Calculations on CsLuO2 in No. 194 with r²SCAN yield a shear modulus of 49 GPa and a Young's modulus of 125 GPa.
Calculations on Li2PbSnF6 in No. 160 with r²SCAN yield a volume of 12.8 Å³ per atom.
With r²SCAN, we obtain for Au2S in Pn-3m a volume of 24.5 Å³ per atom. In experiments on Au2S (Pn-3m), the volume is 21.09 Å³/atom (diffraction).
Calculations on Sr2Cu2HfS5 in No. 12 with HSE yield a calculated least direct gap of 1.33 eV.
With GGA-PBEsol, we obtain for Ti2C in R-3m a resistivity at 300 K of a square wire 8 nm wide of 32.0 μΩ cm.
Calculations on orthorhombic LaGaO3 in Pnma with r²SCAN yield a formation energy of -2.97 eV per atom.
With r²SCAN, we obtain for AgScF6 in P21/c a volume of 14.8 Å³ per atom.
Calculations on fergusonite YNbO4 in C2/c with r²SCAN yield a density of 5.53 g/cm³, an energy above competing phases of -113 meV/atom and a cohesive energy of 7.12 eV/atom. When it is measured, the density is 5.57 g/cm³ (β-fergusonite, calculated from cell).
With r²SCAN, we obtain for TiNb2GeC2 in No. 194 a magnetic moment of 0.00 μB per atom.
With r2SCAN+rVV10, we obtain for TlPb2YTe4 in No. 10 a formation energy of -0.81 eV per atom.
With HSE06+D3, we obtain for AgHg2Te2I in No. 44 a formation energy of -0.21 eV per atom.
Calculations on Na4C2N4H2(CN2) in No. 5 with r²SCAN yield a formation energy of -0.38 eV per atom.